First-principles data

[DFT-PBEsol] VPd2NiGe2 (space group P-4m2) (remark: without LO-TO splitting): highest zone-center phonon = 312 cm⁻¹
[DFT-PBEsol] AgZnGa (space group I4mm) (remark: without LO-TO splitting): highest zone-center phonon = 184 cm⁻¹
[DFT-PBEsol] Sc2Co3Ga (space group P63/mmc) (remark: doubtful: it relaxed to a cell whose proportions differ from the given one's by over 8%; without LO-TO splitting): highest zone-center phonon = 317 cm⁻¹
[DFT-PBEsol] Hf5NbRh4 (space group P4/mmm) (remark: without LO-TO splitting): highest zone-center phonon = 207 cm⁻¹
[MACE-MPA-0 (machine-learned potential)] La2Sc4Ge3O2 (space group I4/mmm) (remark: without LO-TO splitting): highest zone-center phonon = 339 cm⁻¹
[DFT-PBEsol] BaRhO6I (space group P312) (remark: without LO-TO splitting): highest zone-center phonon = 648 cm⁻¹
[DFT-PBEsol] Rb2HOCl (space group P21/m) (remark: without LO-TO splitting): highest zone-center phonon = 3745 cm⁻¹
[PET-OMAD-S (machine-learned potential)] Ti2NbMoC4 (space group R-3m) (remark: without LO-TO splitting): highest zone-center phonon = 700 cm⁻¹
[PET-OMAD-S (machine-learned potential)] Mg3Y3AuCu2 (space group P-62m) (remark: without LO-TO splitting): highest zone-center phonon = 274 cm⁻¹
[PET-OMat-S (machine-learned potential)] Co5InAl4 (space group P4/mmm) (remark: without LO-TO splitting): highest zone-center phonon = 393 cm⁻¹
[DFT-PBEsol] Pd3AsSe (space group C2/m) (remark: without LO-TO splitting): highest zone-center phonon = 274 cm⁻¹
[EAM (force field)] CoNi2Cu (space group P4/mmm) (remark: without LO-TO splitting): highest zone-center phonon = 311 cm⁻¹
[PET-OMat-S (machine-learned potential)] MgIr2Zn6 (space group R-3m) (remark: without LO-TO splitting): highest zone-center phonon = 357 cm⁻¹
[EAM (force field)] TaAuAg (space group P4/nmm) (remark: without LO-TO splitting): highest zone-center phonon = 144 cm⁻¹
[PET-OMat-S (machine-learned potential)] Ag2SiTe3 (space group Cmc21) (remark: without LO-TO splitting): highest zone-center phonon = 348 cm⁻¹
[PET-OMat-S (machine-learned potential)] Ca3Ni4In4 (space group I-43m) (remark: without LO-TO splitting): highest zone-center phonon = 283 cm⁻¹
[MACE-MPA-0 (machine-learned potential)] Mg6Bi2N (space group Fm-3m) (remark: without LO-TO splitting): highest zone-center phonon = 309 cm⁻¹
[PET-OMat-S (machine-learned potential)] La6Co2Pd (space group P-31m) (remark: without LO-TO splitting): highest zone-center phonon = 148 cm⁻¹
[DFT-PBEsol] YHf5N6 (space group C2/m) (remark: without LO-TO splitting): highest zone-center phonon = 554 cm⁻¹
[PET-OMat-S (machine-learned potential)] IrPd2Zn5 (space group I4/mmm) (remark: without LO-TO splitting): highest zone-center phonon = 210 cm⁻¹
[PET-OMat-S (machine-learned potential)] Zr4Zn2S (space group C2/m) (remark: without LO-TO splitting): highest zone-center phonon = 392 cm⁻¹
[Stillinger-Weber (force field)] Cd3ZnS3Te (space group Cm) (remark: without LO-TO splitting): highest zone-center phonon = 411 cm⁻¹
[MACE-MPA-0 (machine-learned potential)] MnGa12 (space group Im-3) (remark: without LO-TO splitting): highest zone-center phonon = 158 cm⁻¹
[PET-MAD-S 1.6 (machine-learned potential)] TiNb2Ru3 (space group P4/mmm) (remark: without LO-TO splitting): highest zone-center phonon = 256 cm⁻¹
[DFT (LDA)] AgSO4 (space group I-4) (remark: without LO-TO splitting): highest zone-center phonon = 1028 cm⁻¹; vs experiment: AgSO4 (beta, monoclinic CuSO4-related, P21/c): highest zone-centre phonon = 1184 cm⁻¹ (powder, Raman spectroscopy)
[DFT-PBEsol] In2BiO5 (space group C2/c) (remark: without LO-TO splitting): highest zone-center phonon = 582 cm⁻¹
[PET-OMat-S (machine-learned potential)] BaAl2Sn2 (space group I4/mmm) (remark: without LO-TO splitting): highest zone-center phonon = 230 cm⁻¹
[MACE-MPA-0 (machine-learned potential)] Sc5Co4Pd (space group P4/mmm) (remark: without LO-TO splitting): highest zone-center phonon = 264 cm⁻¹
[DFT-PBEsol] Cs2NbBr2I4 (space group C2/m) (remark: without LO-TO splitting): highest zone-center phonon = 234 cm⁻¹
[PET-OMat-S (machine-learned potential)] Co2PtTe6 (space group P-31m) (remark: without LO-TO splitting): highest zone-center phonon = 220 cm⁻¹
[DFT-PBEsol] Ta6Co7 (space group R-3m) (remark: without LO-TO splitting): highest zone-center phonon = 344 cm⁻¹
[DFT-PBEsol] SnGeSeTe (space group Cc) (remark: without LO-TO splitting): highest zone-center phonon = 156 cm⁻¹